Simulation summary

When FeS2 (Pa-3) is measured, the volume is 13.24 Å³/atom (diffraction). At the PBE level, pyrite FeS2 (space group Pa-3) shows a volume per atom of 13.2 Å^3/atom.
In the lab, unstrained AlN (P63mc) shows a volume of 10.43 Å³/atom (diffraction). At the PBE level, wurtzite aluminum nitride (space group P6_3mc, #186) (+1% equibiaxial strain in (0001)) shows a volume per atom of 10.8 Å^3/atom.
Measurements on Y (P63/mmc) at ambient pressure find a volume of 33.79 Å³/atom (diffraction). According to PBEsol, hcp yttrium (space group P6_3/mmc, #194) (external pressure of 3 GPa) has a volume per atom of 29.4 Å^3/atom.
At the LDA level, B2AsSb (space group R3m) (+3% uniaxial strain along [0001]) shows a volume per atom of 15.7 Å^3/atom.
According to PBEsol, AlB2N3 (space group I-4m2) (-1% biaxial strain in the (100) plane) has a volume per atom of 7.2 Å^3/atom.
When Li (Im-3m) is measured, the volume is 21.61 Å³/atom (293 K, diffraction). At the PET-OMAD-S (machine-learned potential) level, body-centered cubic metallic lithium (starting from a body-centered cubic lattice) shows a volume per atom of 20.2 Å^3/atom.
At the r2SCAN level, Hf2 Mo1 N4 Nb1 (space group I-4m2, #119) shows a volume per atom of 11.0 Å^3/atom.
At the PET-MAD-S 1.6 (machine-learned potential) level, Al2 Ga1 N4 Sc1 (space group P4mm, #99) shows a volume per atom of 9.4 Å^3/atom.
When SiO2 (P3221) is measured, the volume is 12.56 Å³/atom (diffraction). According to rev-vdW-DF2, β-cristobalite silicon dioxide (space group I-42d, #122) has a volume per atom of 14.4 Å^3/atom.
According to r2SCAN, La1 Zn3 (space group Pm-3m, #221) has a volume per atom of 21.9 Å^3/atom.
According to PBEsol, Ag1 Sc1 Se2 (space group P-3m1, #164) (+0.75% equibiaxial strain in (0001)) has a volume per atom of 21.0 Å^3/atom.
Experimentally, RuAs2 (Pnnm) has a volume of 16.61 Å³/atom (diffraction). At the PBEsol level, marcasite-type ruthenium diarsenide (space group Pnnm, #58) shows a volume per atom of 16.6 Å^3/atom.
Experiment gives unstrained ZrPtGe (Pnma) a volume of 16.91 Å³/atom (295 K, diffraction). According to PW91, ZrPtGe (space group F-43m) (-2% uniaxial strain along [110]) has a volume per atom of 19.9 Å^3/atom.
According to PBEsol, Al3 Ga1 N4 (space group P-4m2, #115) (under uniaxial strain of +2% in the [001] direction) has a volume per atom of 10.8 Å^3/atom.
In experiments on Au (Fm-3m) at ambient pressure, the volume is 16.96 Å³/atom (diffraction). At the PBEsol level, Au (space group Fm-3m) (at 2 GPa) shows a volume per atom of 16.8 Å^3/atom.
Experiment gives RbI (Fm-3m) a volume of 49.47 Å³/atom (diffraction). At the r2SCAN+D3(BJ) level, B2 rubidium iodide shows a volume per atom of 42.1 Å^3/atom.
At the PBEsol level, B1 In1 N2 (space group P-4m2, #115) (-1% equibiaxial strain in (001)) shows a volume per atom of 9.7 Å^3/atom.
In the lab, unstrained BaTiO3 (R3m) shows a volume of 12.84 Å³/atom (diffraction). According to PBE, rhombohedral barium titanium oxide (under uniaxial strain of -1.5% in the [0001] direction) has a volume per atom of 13.3 Å^3/atom.
According to r2SCAN, Mo1 N4 Nb3 (space group P-6m2, #187) has a volume per atom of 10.5 Å^3/atom.
Measurements on AuGa2 (Fm-3m) at ambient pressure find a volume of 18.57 Å³/atom (diffraction). At the MACE-MPA-0 (machine-learned potential) level, fluorite-type AuGa2 (external pressure of 2.5 GPa) shows a volume per atom of 19.3 Å^3/atom.
Experiment gives InTe (Fm-3m) at ambient pressure a volume of 29.22 Å³/atom (diffraction). According to PBE, InTe (space group Fm-3m) (at 4 GPa) has a volume per atom of 29.0 Å^3/atom.
Measurements on unstrained Mo (Im-3m) find a volume of 15.58 Å³/atom (diffraction). At the PBEsol level, Mo (molybdenum) (space group Im-3m, #229) (-0.8% equibiaxial strain in (001)) shows a volume per atom of 15.2 Å^3/atom.
According to LDA, Al2 As1 Sb1 (space group P-4m2, #115) (under uniaxial strain of +2.4% in the [001] direction) has a volume per atom of 25.5 Å^3/atom.
In the lab, BaPbO3 (C2/m) shows a volume of 15.47 Å³/atom (diffraction). According to PBE, BaPbO3 (barium plumbate) (space group R3m, #160) has a volume per atom of 17.0 Å^3/atom.